## trigonal cesium nonachlorodibismuthate (Cs₃Bi₂Cl₉) (P321), (0001) face, film thickness 9.4 Å
MS0 results
conduction band minimum below the vacuum level: 3.00 eV

## YAlCO (P63mc)
DFT-HSE06 results
calculated minimum vertical band gap: 3.135 eV
mh* (harmonic average over directions): 0.597 m₀

## monoclinic Ca2 N3 Nb1 (C2/c), (100) face, film thickness 9.2 Å
PET-OMat-S (machine-learned potential) results
surface energy σ: 1.15 J m⁻²

## ZrTiMoPd (F-43m), (110) surface, 9.1 Å film
DFT-r2SCAN results
N(E) within ~0.2 eV of EF: 0.766 states/eV per atom

## cubic Al7 Ni1 (Fm-3m), neutral Al vacancy (next to 10 Al and 2 Ni), 64-site supercell, μ_Al at the Al-rich limit
DFT-r2SCAN results
ΔEf: 0.90 eV

## SrCu2O2 (I41/amd), B substituting for Cu, 12.5% B
mBEEF results
calculated largest spacing between adjacent energy levels near the Fermi level: 1.530 eV
calculated electronic gap between occupied and empty levels: 1.530 eV
measured: undoped SrCu2O2 (tetragonal, I41/amd): band gap = 3.3 eV (direct)

## tetragonal As1 Au1 Bi1 Pd1 Sr1 (P4/nmm)
v2-sregTM results
N(E) within ~0.4 eV of EF: 0.437 states/eV per atom

## rhombohedral Ag3 Au1 Ba8 (R-3m), neutral Ba vacancy (next to 2 Ag and 1 Au), 24-site supercell, all Δμ = 0 relative to the elemental phases
r2SCAN+D4+SOC results
remark: doubtful: it includes the strain energy of another functional's geometry
ΔEf: 1.68 eV

## monoclinic Al3 As3 In1 Sb1 (Cm)
DFT-PBEsol results
atomic volume: 25.7 Å³ per atom

## tetragonal Al1 Co1 Mn2 (P4mm), (110) face, film thickness 8.0 Å
DFT-PBEsol results
remark: doubtful
electron work function: 4.87 eV

## trigonal Ba1 O6 Pt1 Te1 (P312)
HISS results
calculated band-gap energy: 5.01 eV

## monoclinic Ag4 Ge1 Se8 Ti1 Zn2 (C2)
r2SCANh results
calculated band-gap energy: 1.74 eV

## orthorhombic Al2 As3 In4 P3 (Pmm2), S atom occupying a P lattice site (site 2 of 3), 1 out of 6
DFT-r2SCAN results
a: 4.169 Å
unit cell dimension b: 4.153 Å
length of lattice vector c: 17.57 Å
mean dopant–neighbour distance over the 4 closest atoms: 2.553 Å
volume change per atom: 0.897 %

## hexagonal La1 Ni1 Sb1 (P6₃/mmc), (11-20) face, film thickness 4.4 Å
r2SCAN+rVV10 results
calculated minimum vertical band gap: 0.306 eV

## TlHfS2Cl (P21/m), (100) surface, 16.0 Å film
DFT-r2SCAN results
conduction band minimum below the vacuum level: 3.96 eV

## triclinic Cu3 Nb2 O8 (P-1), Ca atom occupying a Cu lattice site (site 1 of 2), 1 out of 6
DFT-r2SCAN results
remark: not the ground state
substitutional energy: -5.11 eV

## hexagonal molybdenum ditelluride (MoTe₂) (P6₃mc), atomically thin sheet, 1 monolayer
DFT-r2SCAN results
conduction band minimum below the vacuum level: 3.88 eV
measured: MoTe2 (P63/mmc): electron affinity = 4.14 eV (film, 5.6 nm, UPS valence edge combined with the Tauc gap)

## tetragonal Ga2 Pd1 Ru1 (P4/mmm), (110) face, film thickness 6.5 Å
HSEsol results
N(E) within ~0.2 eV of EF: 0.347 states/eV per atom

## cubic In2 N1 Sc6 (Fm-3m), (111) face, film thickness 10.3 Å
r2SCAN+SOC results
N(E) within ~0.2 eV of EF: 1.105 states/eV per atom

## rhombohedral Al2 In1 N3 (R3), neutral N vacancy (site 4 of 4), supercell of 24 atoms
DFT-r2SCAN results
remark: doubtful: the moment doesn't fit the electron count, so bands are partly filled on this k-mesh
total spin moment per cell: 0.875 Bohr magnetons
maximum spin magnetic moment on a single atom: 0.063 Bohr magnetons

## TiTa2Se4 (C2/m), (010) surface, 8.5 Å film
DFT-r2SCAN results
N(E) within ~0.2 eV of EF: 0.384 states/eV per atom
DOS spin polarization near EF: 52.50 %
maximum spin magnetic moment on a single atom: 1.206 Bohr magnetons

## rhombohedral Al4 La1 Pd2 Ru1 (R-3m)
DFT-r2SCAN results
N(E) within ~0.4 eV of EF: 0.392 states/eV per atom

## tetragonal Ag1 In2 Mn1 Te4 (I-42m), Re atom occupying a Mn lattice site, 1 out of 4
DFT-PBEsol results
substitutional energy: 2.65 eV

## tetragonal Nb1 Pd8 (I4/mmm), (100) face, film thickness 4.1 Å
SevenNet-l3i5 (machine-learned potential) results
surface energy σ: 1.59 J m⁻²

## orthorhombic As4 Cd2 Ge1 (Pnma), Mn atom occupying an As lattice site (4-fold site), 1 out of 16
DFT-r2SCAN results
remark: doubtful: the moment doesn't fit the electron count, so bands are partly filled on this k-mesh
total spin moment per cell: 4.444 Bohr magnetons
maximum spin magnetic moment on a single atom: 4.093 Bohr magnetons

## trigonal Al2 Fe3 Si1 (P-3m1), Ru atom occupying a Fe lattice site (8-fold site), 1 out of 27
OFR2 results
N(E) within ~0.4 eV of EF: 0.861 states/eV per atom
DOS spin polarization near EF: -37.91 %
total spin moment per cell: 8.339 Bohr magnetons
maximum spin magnetic moment on a single atom: 0.504 Bohr magnetons

## orthorhombic Al2 Bi1 O8 Sb1 (Cmmm)
DFT-r2SCAN results
electron band mass: 0.24 m₀

## hexagonal Hf1 Ni1 P1 (P6₃/mmc), (11-20) face, film thickness 5.5 Å
DFT-PBEsol results
electron work function: 4.38 eV

## tetragonal Ga1 Ge1 Mn1 (P4/nmm), Cu atom occupying a Ge lattice site, 1 out of 8
DFT-PBEsol results
a: 3.838 Å
length of lattice vector c: 5.834 Å
mean dopant–neighbour distance over the 9 closest atoms: 2.529 Å
volume change per atom: -0.722 %

## hexagonal Ca2 Mg1 Zn3 (P6₃/mmc), Cd atom occupying a Mg lattice site, 1 out of 6
DFT (LDA) results
N(E) within ~0.4 eV of EF: 0.539 states/eV per atom

## Co3PdNi3 (I4mm), (100) surface, 6.3 Å film
DFT-PBEsol results
N(E) within ~0.2 eV of EF: 1.253 states/eV per atom
DOS spin polarization near EF: -74.17 %
maximum spin magnetic moment on a single atom: 1.956 Bohr magnetons

## W2RuAl5 (P4/mmm), Ge substituting for Al (next to 8 Al and 4 W), 1 in 20
DFT-r2SCAN results
N(E) within ~0.4 eV of EF: 0.533 states/eV per atom